Simulation summary

r2SCAN meta-GGA run on CaPd3Sn in Cmcm finished: mean atomic volume = 19.5 Å³ per atom
r²SCAN+rVV10 run on CuBrCl4 in #15 finished: mean atomic volume = 27.9 Å³ per atom
r2SCAN meta-GGA run on CsVO2(NO3)2 in #19 finished: mean atomic volume = 16.4 Å³ per atom
r2SCAN meta-GGA run on La2Sc4Sn3O2 in #139 finished: mean atomic volume = 22.6 Å³ per atom
r²SCAN+rVV10 run on TlBaScCl6 in #163 finished: mean atomic volume = 31.6 Å³ per atom
r2SCAN meta-GGA run on MnAg4Au5 in #123 finished: mean atomic volume = 17.4 Å³ per atom
r²SCAN+U+rVV10 run on C3H7MnNO7 in P212121 finished: mean atomic volume = 10.3 Å³ per atom; vs experiment: volume 10.78 Å³/atom (293 K, diffraction)
r2SCAN meta-GGA run on Ni12Sn3Te in P4/mmm finished: mean atomic volume = 12.6 Å³ per atom
r²SCAN+rVV10 run on anti-Th3P4-type Nd4Sb3 finished: mean atomic volume = 30.2 Å³ per atom; vs experiment: volume 29.72 Å³/atom (diffraction)
r2SCAN meta-GGA run on Li2TlTaS4 in I-42m finished: mean atomic volume = 23.9 Å³ per atom
r2SCAN meta-GGA run on ZrTi5 in #65 finished: mean atomic volume = 18.4 Å³ per atom
r²SCAN+rVV10 run on Y2Te3 in C2/m finished: mean atomic volume = 34.6 Å³ per atom
r²SCAN+rVV10 run on K4AuHCl2 in #10 finished: mean atomic volume = 30.4 Å³ per atom
r2SCAN meta-GGA run on NaOsF8 in #129 finished: mean atomic volume = 12.1 Å³ per atom
r2SCAN meta-GGA run on Cr2MnC in #63 finished: mean atomic volume = 10.2 Å³ per atom
r2SCAN meta-GGA run on Mo4Cr5 in I4/mmm finished: mean atomic volume = 14.2 Å³ per atom
r2SCAN meta-GGA run on NbMn4In in #216 finished: mean atomic volume = 14.8 Å³ per atom
r2SCAN meta-GGA run on TiTaCo in #70 finished: mean atomic volume = 15.0 Å³ per atom
r2SCAN meta-GGA run on MgPdTe in #5 finished: mean atomic volume = 21.3 Å³ per atom
r²SCAN+rVV10 run on Tl3Ce3NpSe8 in #166 finished: mean atomic volume = 32.5 Å³ per atom
r²SCAN+rVV10 run on Ge3TeSe2 in #11 finished: mean atomic volume = 24.8 Å³ per atom
r2SCAN meta-GGA run on LaNbSn in #129 finished: mean atomic volume = 26.8 Å³ per atom
r2SCAN meta-GGA run on Ba2Pt8P in #38 finished: mean atomic volume = 19.4 Å³ per atom
r²SCAN+rVV10 run on Ba4In6Bi7 in Im-3m finished: mean atomic volume = 33.4 Å³ per atom
r2SCAN meta-GGA run on ScPdSn2 in I4/mmm finished: mean atomic volume = 20.8 Å³ per atom
r2SCAN meta-GGA run on Ba2Pt3AuGe4 in #115 finished: mean atomic volume = 21.3 Å³ per atom
r2SCAN meta-GGA run on Sr2CaPd9 in #166 finished: mean atomic volume = 19.0 Å³ per atom
r2SCAN meta-GGA run on Au6InGe2 in #12 finished: mean atomic volume = 19.8 Å³ per atom
r2SCAN meta-GGA run on RbLiPa2S5 in #140 finished: mean atomic volume = 23.1 Å³ per atom
r2SCAN meta-GGA run on BaNpO2(PO4)·H2O in P21/c finished: mean atomic volume = 13.0 Å³ per atom; vs experiment: volume 13.16 Å³/atom (diffraction)
r2SCAN meta-GGA run on Hf5AuSb3 in #193 finished: mean atomic volume = 20.9 Å³ per atom
r2SCAN meta-GGA run on MnFeGe in #164 finished: mean atomic volume = 13.1 Å³ per atom